SevenNet-0 (machine-learned potential) run on intermetallic TiV2Ir (space group #216) finished: G_VRH = 31.42 GPa, Hill Young's modulus E_H = 89.83 GPa, elastic constant C11 = 253.9 GPa, elastic constant C12 = 192.3 GPa, elastic constant C44 = 31.83 GPa, Poisson's ratio (Voigt–Reuss–Hill average) = 0.430
HISS run on intermetallic Hf4PdGa (space group #97) finished: V/N = 19.8 Å³ per atom
EAM (force field) run on intermetallic Ta5Fe (space group #123), +2.4% biaxial strain in (100), no Poisson relaxation finished: E_strain = 21.91 meV atom⁻¹, direction-averaged in-plane stress σ_ip (positive for tension) = 8.449 GPa
r²SCAN run on hafnium titanium boride (HfTiB4) (space group #191) finished: D(E) averaged from about 0.2 eV below to about 0.2 eV above E_F = 0.133 states/eV per atom, ħω_p (directional average) = 4.190 eV, ħω_p,ab = 4.395 eV, ω_p ∥ c = 3.746 eV, orientationally averaged ρλ figure of merit = 21.79 10⁻¹⁶ Ω m², basal-plane resistivity scaling figure of merit (ρ_0λ) = 19.27 10⁻¹⁶ Ω m²
MACE-MPA-0 (machine-learned potential) run on intermetallic Rh2Cd3In (space group #69) finished: formation energy = -0.24 eV per atom
LDA run on Cd2PbHgSTe3 (space group #6) (remark: doubtful: it includes the strain energy of another functional's geometry) finished: formation energy = -0.26 eV per atom
MACE-MPA-0 (machine-learned potential) run on LaYMn2Ru2P4 (space group #21) (remark: without LO-TO splitting) finished: ω_max(Γ) = 334 1/cm
GGA-PBEsol run on ScPdAg (space group Fmm2) finished: D(E) averaged from about 0.4 eV below to about 0.4 eV above E_F = 0.549 states/eV per atom
MS-B86bl run on Cu2SiO4 (space group #122) finished: D(E) averaged from about 0.4 eV below to about 0.4 eV above E_F = 0.378 states/eV per atom, spin polarization near the Fermi level = -69.17 %, largest on-site spin moment = 0.701 μ_B
r²SCAN run on Cs2GeF4Br2 (space group #139) (remark: doubtful) finished: directionally averaged hole effective mass (harmonic mean) = 3.473 m0
r²SCAN run on barium manganese germanide (BaMnGe) (space group #129), (100)-plane biaxial strain: -2% (remark: doubtful: this method may have relaxed the cell to another structure than the given one; without LO-TO splitting) finished: ω_max(Γ) = 215 1/cm
LDA run on calcium lead titanium oxide (CaPbTi2O6) (space group #25) (remark: doubtful: it includes the strain energy of another functional's geometry) finished: formation energy = -3.03 eV per atom
GGA-PBEsol run on Cs4Au2PSb (space group #38) finished: directionally averaged hole effective mass (harmonic mean) = 0.846 m0, G_VRH = 5.33 GPa, Hill Young's modulus E_H = 14.46 GPa, Poisson's ratio (Voigt–Reuss–Hill average) = 0.357, isotropic aggregate V_P = 1.988 km/s
DD-r2SCANH run on gallium aluminum phosphide (Ga2AlP3) (space group #119), (001)-plane biaxial strain: +1% finished: theoretical band gap E_g = 2.26 eV
LDA run on MgSe (magnesium selenide) (space group #136) finished: lowest optical phonon frequency at Γ (imaginary shown as negative) = 20.83 1/cm
r²SCAN run on intermetallic AuIn (space group #62) (remark: without LO-TO splitting) finished: ω_max(Γ) = 142 1/cm
BLYP run on PdTl2Cl6 (space group Fm-3m) finished: electron effective mass m* = 0.81 m0
GGA-PBEsol run on CdTe (cadmium telluride) (space group #194) (remark: without LO-TO splitting) finished: ω_max(Γ) = 124 1/cm [measured: CdTe (F-43m): highest zone-centre phonon 141 cm⁻¹ (Raman scattering)]
PET-OMAD-S (machine-learned potential) run on In4C2SSe (space group #82) finished: V/N = 21.2 Å³ per atom
GGA-PBEsol run on tantalum niobium titanium nitride (TaNb2Ti2N5) (space group #156) finished: mass per unit volume = 8.662 g/cm3, average nearest-neighbor distance = 2.172 Å, unit-cell edge length a = 2.911 Å, lattice constant c = 13.91 Å, average Ti-site bond length (6 nearest neighbors) = 2.162 Å
GGA-PBEsol run on calcium gallium aluminum sulfide (CaGaAlS4) (space group #63) finished: electron effective mass m* = 0.49 m0
r²SCAN run on RbHI2 (space group #140) (remark: without LO-TO splitting) finished: ω_max(Γ) = 756 1/cm
PET-OMat-S (machine-learned potential) run on intermetallic LaAu2Ag2 (space group #139) finished: elastic constant C44 = 24.38 GPa, Poisson's ratio (Voigt–Reuss–Hill average) = 0.422
HSE run on Mg3HgSe2Te2 (space group R3m) finished: V/N = 30.4 Å³ per atom
DD-r2SCANH+SOC run on magnesium cadmium mercury selenide (MgCdHg2Se4) (space group #6), same cell size and shape as MgCdHg2S4 (remark: doubtful: a control may not isolate what it is meant to, or may not be quite as described) finished: theoretical direct gap E_g,dir = 1.695 eV
HISS run on InAl3P3As (space group P3m1), on the lattice of InGa3P3As finished: lowest optical phonon frequency at Γ (imaginary shown as negative) = 61.65 1/cm
GGA-PBEsol run on 4H-SiC (space group P63mc) finished: V/N = 10.3 Å³ per atom [measured: SiC (R3m): volume 10.33 Å³/atom (diffraction)]
PET-OMAD-S (machine-learned potential) run on Mo2RhPt (space group P4/mmm) finished: formation energy = -0.27 eV per atom
optB86b-vdW run on Re2MoS5Te (space group #8) finished: theoretical band gap E_g = 0.00 eV
vdW-DF2 run on BaZnIn3 (space group I4mm) finished: lowest optical phonon frequency at Γ (imaginary shown as negative) = 32.19 1/cm
HSE run on Ag2ZnIn (space group R3m) (remark: doubtful: it includes the strain energy of another functional's geometry) finished: formation energy = 0.03 eV per atom
GGA-PBEsol run on AgGa2PSe2 (space group #119) (remark: doubtful: the gap is so narrow that the bands may be inverted) finished: electron effective mass m* = 0.04 m0